Calculated properties

When unstrained CoF2 (P42/mnm) is measured, the ordered moment is 2.57 μB (for Co, at a low temperature). According to DFT (PBEsol), CoF2 (space group P42/mnm) (+0.8% biaxial strain in the (001) plane) has a largest spin moment on one atom of 2.537 μB, an energy relative to the unstrained cell of 0.704 meV/atom and a mean in-plane stress, positive in tension of 1.151 GPa.
At the SCAN level, monoclinic Zn5HgTe6 (space group Cm, no. 8) shows a hole mass (harmonic mean over directions) of 0.175 m_e.
According to r2SCAN meta-GGA, cubic TlMn3O4 (space group Fm-3m, no. 225) has a largest spin moment on one atom of 4.020 μB.
At the HSE06 hybrid DFT level, HfZrTi2O8 (space group P422) (-4.5% uniaxial strain along [110]) shows a calculated band gap of 4.50 eV.
At the r2SCAN meta-GGA level, tetragonal Zr3SiO8 (space group P4/mmm, no. 123) shows a hole mass (harmonic mean over directions) of 1.054 m_e.
At the PET-MAD-S 1.6 (machine-learned potential) level, antifluorite K2Te (sheared by +5.4% between the [001] and [110] axes) shows an energy relative to the unstrained cell of 2.563 meV/atom and a shear stress of 0.347 GPa.
At the PBE0@PBE level, orthorhombic Zn3CdSe3Te (space group Pmm2, no. 25) (sheared by +5.4% between the [010] and [100] axes) shows a calculated band gap of 2.25 eV.
As measured, Si (P63/mmc) has a band gap of 1.2 eV (4-layer polytype, optical transmission). According to GW (G0W0@PBE), hexagonal diamond Si (space group P63/mmc) has a calculated band gap of 0.96 eV.
At the DFT (PBEsol) level, tetragonal Cs3BrI2 (space group P4/mmm, no. 123) ((001)-plane biaxial strain: +0.5%) (remark: without LO-TO splitting) shows a highest zone-center phonon frequency of 87 cm⁻¹.
At the DFT (PBE) level, tetragonal AlBiO3 (space group I4/mcm, no. 140) shows a hole mass (harmonic mean over directions) of 1.506 m_e.
According to PBE+D3(BJ), Sb4Se3SI4 (space group Pm) (-2% uniaxial strain along [100]) (remark: doubtful) has a hole mass (harmonic mean over directions) of 1.260 m_e.
At the CHGNet 0.3.0 (machine-learned potential) level, B2 AlPt (space group Pm-3m, no. 221) shows an elastic constant C11 of 168.1 GPa, an elastic constant C12 of 187.4 GPa and an elastic constant C44 of 45.88 GPa.
At the r2SCANh level, rhombohedral TaLi2SbO6 (space group R-3, no. 148) shows a calculated smallest direct gap of 4.698 eV.
At the DFT (PBEsol) level, Cr5FeSe3Te3 (space group P3m1) shows a density of states within about 0.4 eV of the Fermi level of 0.742 states/eV per atom, a spin polarisation near the Fermi level of 21.72 % and a largest spin moment on one atom of 3.214 μB.
Experimentally, HgTe (zincblende, F-43m) at ambient pressure has a density of 8.07 g/cm³. At the r2SCAN meta-GGA level, rock salt HgTe (space group Fm-3m, no. 225) (pressure: 0.5 GPa) shows a density of 9.715 g/cm³, a mean distance to the nearest neighbour of 3.038 Å and a shortest distance from Hg to another atom of 3.038 Å.
According to r2SCAN+D3(BJ), trigonal Al4Se3S (space group P3m1, no. 156) ((0001)-plane biaxial strain: +2.4%) has a volume of 24.9 Å³ per atom.
At the DFT (PBEsol) level, SbVO4 (space group I-4m2) (remark: not the ground state; doubtful) shows a largest spin moment on one atom of 1.331 μB.
According to r2SCAN meta-GGA, NiCu2 (space group Immm) has a lattice constant a of 2.500 Å, a lattice constant b of 3.537 Å, a lattice constant c of 7.508 Å, a density of 9.292 g/cm³ and a mean distance to the nearest neighbour of 2.488 Å.
According to PBE+D3(BJ), trigonal ZrSSe (space group P3m1, no. 156) (under uniaxial strain of +2.4% in the [11-20] direction) has a mean transverse strain of -0.456 %.
At the r2SCAN meta-GGA level, trigonal YGaSb2 (space group P3m1, no. 156) shows a volume of 35.2 Å³ per atom.
When ScN (rock-salt, Fm-3m) is measured, the smallest direct gap is 2.1 eV. At the DFT (PBE) level, h-ScN (space group P63/mmc) shows a calculated smallest direct gap of 1.183 eV.
At the DFT (PBE) level, rhombohedral Sb (under uniaxial strain of -0.75% in the [0001] direction) (remark: doubtful: the k-mesh, or the interpolation on it, may be too coarse) shows a density of states within about 0.2 eV of the Fermi level of 0.063 states/eV per atom.
Measurements on GdVO4 (I41/amd) find a volume of 13.63 Å³/atom (diffraction). At the DFT (PBE) level, GdVO4 (space group I41/amd) shows a volume of 14.1 Å³ per atom.
According to DFT (PBEsol), trigonal ZnCd2CaO4 (space group P3m1, no. 156) has a formation energy of -1.56 eV per atom.